[GGA-PBEsol] Ca₃As₂P (space group #189) (remark: without LO-TO splitting): maximum zone-center phonon frequency (no LO-TO splitting) = 397 cm^-1
[r2SCAN+D3(BJ)] rhombohedral moly disulfide, applied [11̄00]–[0001] shear of +1.2% (remark: without LO-TO splitting): maximum zone-center phonon frequency (no LO-TO splitting) = 471 cm^-1 [expt.: unstrained MoS2 (P63/mmc): highest zone-centre phonon = 470 cm⁻¹ (300 K, infrared reflectivity)]
[PET-OMAD-S (machine-learned potential)] Cu₂IrMg (space group #123) (remark: without LO-TO splitting): maximum zone-center phonon frequency (no LO-TO splitting) = 336 cm^-1
[rVV10] ZnN₆ (space group #14), biaxially strained by -1% in the (001) plane (remark: without LO-TO splitting): maximum zone-center phonon frequency (no LO-TO splitting) = 2185 cm^-1
[GGA-PBEsol] TaNb₂C₂ (space group #71) (remark: without LO-TO splitting): maximum zone-center phonon frequency (no LO-TO splitting) = 697 cm^-1
[GFN1-xTB (tight binding)] Bi2Te5 (space group C2/m) (remark: without LO-TO splitting): maximum zone-center phonon frequency (no LO-TO splitting) = 190 cm^-1
[PET-MAD-S 1.6 (machine-learned potential)] WZ indium monophosphide, uniaxial [11̄00] strain of +0.75% (remark: without LO-TO splitting): maximum zone-center phonon frequency (no LO-TO splitting) = 320 cm^-1 [expt.: unstrained InP (zincblende, F-43m): highest zone-centre phonon = 308.2 cm⁻¹ (4.2 K, quoted from earlier work)]
[r²SCAN] NbMo₄ (space group #166) (remark: without LO-TO splitting): maximum zone-center phonon frequency (no LO-TO splitting) = 247 cm^-1
[HSE06+D3] carbon dioxide (space group #166), pressure: 1.5 GPa (remark: without LO-TO splitting): maximum zone-center phonon frequency (no LO-TO splitting) = 2408 cm^-1 [expt.: CO2 (alpha-CO2 (cubic), Pa-3): highest zone-centre phonon = 2344 cm⁻¹ (film, 65 K, infrared transmission spectroscopy)]
[r²SCAN] SC16 aluminium arsenide, in the unit cell of GaAs (remark: without LO-TO splitting): maximum zone-center phonon frequency (no LO-TO splitting) = 365 cm^-1 [expt.: unstrained AlAs (zinc blende, F-43m): highest zone-centre phonon = 363 cm⁻¹ (Raman)]
[r²SCAN] phi-AgIn2 (space group I4/mcm), -3% biaxial strain in the (110) plane (remark: without LO-TO splitting): maximum zone-center phonon frequency (no LO-TO splitting) = 186 cm^-1
[GGA-PBEsol] AgCNS (space group #58), biaxially strained by +1.5% in the (001) plane (remark: without LO-TO splitting): maximum zone-center phonon frequency (no LO-TO splitting) = 2147 cm^-1 [expt.: unstrained AgCNS (C2/c): highest zone-centre phonon = 2150 cm⁻¹ (powder, Raman)]